DFT results

HSE06 predicts that ZnBrCl (Pmm2) has a computed band gap E$_g$ of 4.33 eV.
HSE06 gives lithium orthomolybdate (R$\bar{3}$) a computed band gap E$_g$ of 5.95 eV.
r²SCAN gives CsAu2TaS4 (P2) a crystal density of 5.57 g cm⁻³ and an atomization energy per atom of 4.24 eV per atom.
PBE predicts that Ba2Ca3AuBi3 (P63/mcm) has a formation energy per atom of -0.89 eV per atom.
HSE06 gives ZrNa$_2$Cs$_2$Te$_4$ (C222) a computed band gap E$_g$ of 2.51 eV.
r²SCAN predicts that BaKAs (P6$_3$/mmc) has a formation energy per atom of -1.00 eV per atom.
r²SCAN predicts that SrAu2Zn2 (I4/mmm) has a net magnetization of 0.00 Bohr magnetons per atom.
r2SCAN+rVV10 gives Rb$_5$Sb$_4$ (C2/m) a crystal density of 3.91 g cm⁻³, a formation energy with respect to competing phases of -4 meV/atom, an atomization energy per atom of 2.27 eV per atom and a DOS(E$_F$) of 0.24 per eV per atom.
r²SCAN predicts that zinc blende iron monoarsenide (F$\bar{4}$3m) has a crystal density of 5.14 g cm⁻³, a formation energy with respect to competing phases of 320 meV/atom, an atomization energy per atom of 3.55 eV per atom and a DOS(E$_F$) of 0.05 per eV per atom. As measured, FeAs (Pnma) has a density of 7.83 g/cm³.
HSE06 predicts that bismuth manganese trioxide (R$\bar{3}$) has a computed minimum direct energy gap of 2.05 eV and a crystal density of 8.38 g cm⁻³. When BiMnO3 (monoclinic distorted perovskite, C2/c) is measured, the band gap is 0.9 eV (powder, soft X-ray emission and absorption). When BiMnO3 (perovskite) is measured, the density is 8.43 g/cm³ (from unit-cell volume).
r²SCAN gives TaCsB$_2$O$_6$ (C2/m) a net magnetization of 0.00 Bohr magnetons per atom.
r²SCAN gives Cr$_5$CuS$_8$ (I$\bar{4}$m2) a crystal density of 3.91 g cm⁻³, a formation energy with respect to competing phases of 15 meV/atom, an atomization energy per atom of 4.17 eV per atom and a DOS(E$_F$) of 0.29 per eV per atom.
r²SCAN gives WPr$_2$N$_4$ (Fd$\bar{3}$m) (remark: 4f moments left out) a net magnetization of 0.00 Bohr magnetons per atom.
PBE predicts that potassium hexabromotellurate(IV) (P2$_1$/c) has a computed band gap E$_g$ of 2.38 eV. When it is measured, the optical gap is 2.17 eV (optical).
r²SCAN predicts that Ga$_3$Hf$_5$ (P6$_3$/mcm) (no spin) has a mean atomic volume of 19.5 Å3/atom. Experimentally, Ga3Hf5 (P63/mcm) has a volume of 19.48 Å³/atom (diffraction).
PBE predicts that Ti3O2N2H (P-3m1) has a mean atomic volume of 9.3 Å3/atom.